Simulation summary

Calculations on CoNiGe₂Si₂ (space group R3m) (+3% biaxial strain in the (0001) plane) with r2SCAN yield a lattice constant a of 3.981 Å, a lattice constant c of 18.71 Å, a density of 6.189 g/cm³, a mean distance to the nearest neighbour of 2.323 Å, a shortest distance from Si to its first shell of neighbours of 2.244 Å and a longest distance from Si to its first shell of neighbours of 2.422 Å. With HSE06, we obtain for Cd₄ZnSe₅ (space group I4̄) (-3.6% biaxial strain in the (001) plane) a lattice constant a of 9.222 Å, a lattice constant c of 6.343 Å, a density of 5.602 g/cm³, a mean distance to the nearest neighbour of 2.546 Å, a shortest distance from Zn to its first shell of neighbours of 2.460 Å and a longest distance from Zn to its first shell of neighbours of 2.460 Å. Calculations on Mn3CdTeO8 (space group Fdd2) with PBE+U yield a lattice constant a of 5.517 Å, a lattice constant b of 10.26 Å and a lattice constant c of 24.85 Å. Calculations on LaPt₄CuGa₂ (space group R3̄m) with r2SCAN yield a lattice constant a of 4.254 Å, a lattice constant c of 26.71 Å, a density of 13.35 g/cm³ and a mean distance to the nearest neighbour of 2.626 Å. Calculations on Fe₂Ni₃Cu (space group P4/mmm) (+1.5% biaxial strain in the (110) plane) with PBEsol yield a lattice constant a of 2.475 Å, a lattice constant c of 10.66 Å, a density of 8.936 g/cm³, a mean distance to the nearest neighbour of 2.458 Å, a shortest distance from Ni to its first shell of neighbours of 2.450 Å and a longest distance from Ni to its first shell of neighbours of 2.539 Å. Measurements on unstrained Ti4AlN3 (P63/mmc) find a density of 4.76 g/cm³. Measurements on unstrained Ti4AlN3 (hexagonal, P63/mmc) find a = 2.991, c = 23.4 Å. Calculations on Ti4AlN3 (space group P63/mmc) (-2.4% biaxial strain in the (0001) plane) with PBEsol yield a lattice constant a of 2.894 Å, a lattice constant c of 23.57 Å, a density of 5.058 g/cm³, a mean distance to the nearest neighbour of 2.145 Å, a shortest distance from N to its first shell of neighbours of 2.029 Å and a longest distance from N to its first shell of neighbours of 2.098 Å. Calculations on CoPt₅Zn₄ (space group P4/mmm) with r2SCAN yield a lattice constant a of 2.819 Å, a lattice constant c of 17.62 Å, a density of 15.36 g/cm³, a mean distance to the nearest neighbour of 2.657 Å, a shortest distance from Pt to its first shell of neighbours of 2.640 Å and a longest distance from Pt to its first shell of neighbours of 2.819 Å. Measurements on C4H4O2 (P-1) find a = 5.016, b = 6.926, c = 7.084 Å (single crystal, 118 K, single-crystal X-ray diffraction, on the paper's own axes). With HSE06+D3, we obtain for C₄H₄O₂ (space group P1̄) (at 4 GPa) a lattice constant a of 4.714 Å, a lattice constant b of 6.306 Å, a lattice constant c of 6.552 Å, a density of 1.674 g/cm³, a mean distance to the nearest neighbour of 1.127 Å and a shortest distance from O to its first shell of neighbours of 1.020 Å. With r2SCAN, we obtain for Li4IrO4 (space group I4/m) (remark: not the ground state) a lattice constant a of 7.220 Å, a density of 5.033 g/cm³ and a mean distance to the nearest neighbour of 1.925 Å. Calculations on V₂Co₄PtGeSi₄ (space group I4mm) (at 10 GPa) with r2SCAN yield a lattice constant a of 3.751 Å, a lattice constant c of 19.19 Å, a density of 8.830 g/cm³, a mean distance to the nearest neighbour of 2.384 Å, a shortest distance from Pt to its first shell of neighbours of 2.640 Å and a longest distance from Pt to its first shell of neighbours of 2.688 Å. With r2SCAN, we obtain for In₂Ge₂S₇ (space group Fd3̄m) a lattice constant a of 12.17 Å, a density of 4.416 g/cm³, a mean distance to the nearest neighbour of 2.453 Å, a shortest distance from In to its first shell of neighbours of 2.635 Å and a longest distance from In to its first shell of neighbours of 2.948 Å. With HSE06, we obtain for Cd₄Hg₂SeSTe₄ (space group C222) a lattice constant a of 6.398 Å, a lattice constant b of 19.04 Å, a lattice constant c of 6.399 Å, a density of 6.272 g/cm³, a mean distance to the nearest neighbour of 2.719 Å and a shortest distance from Se to its first shell of neighbours of 2.707 Å. With HSE06, we obtain for CuAg₅As₂S₈ (space group C2) (at 1 GPa) a lattice constant a of 8.061 Å, a lattice constant b of 10.69 Å, a lattice constant c of 8.074 Å, a density of 4.817 g/cm³, a mean distance to the nearest neighbour of 2.301 Å and a shortest distance from As to its first shell of neighbours of 2.166 Å. In the lab, SiC (P3m1) shows a = 3.079, c = 67.996 Å (27H). In the lab, SiC (alpha, wurtzite, P63mc) shows a density of 3.21 g/cm³ (300 K). Calculations on 27H-SiC with HSE06 yield a lattice constant a of 3.073 Å, a lattice constant c of 67.86 Å, a density of 3.239 g/cm³, a mean distance to the nearest neighbour of 1.882 Å, a shortest distance from C to its first shell of neighbours of 1.881 Å and a longest distance from C to its first shell of neighbours of 1.890 Å. With HSE06, we obtain for Rb₂AgTlF₆ (space group C2/m) (+1% uniaxial strain along [100]) a lattice constant a of 11.21 Å, a lattice constant b of 6.355 Å, a lattice constant c of 6.513 Å, a density of 5.274 g/cm³, a mean distance to the nearest neighbour of 2.330 Å and a shortest distance from F to its first shell of neighbours of 2.170 Å. As measured, unstrained BeSe (sphalerite, F-43m) has a = 5.139 Å (298 K) and a density of 4.315 g/cm³. With HSE06, we obtain for zincblende BeSe (-2% biaxial strain in the (111) plane) a lattice constant a of 5.088 Å, a density of 4.438 g/cm³, a mean distance to the nearest neighbour of 2.196 Å, a shortest distance from Be to its first shell of neighbours of 2.196 Å, a longest distance from Be to its first shell of neighbours of 2.225 Å and a strain normal to the (111) plane of 0.775 %.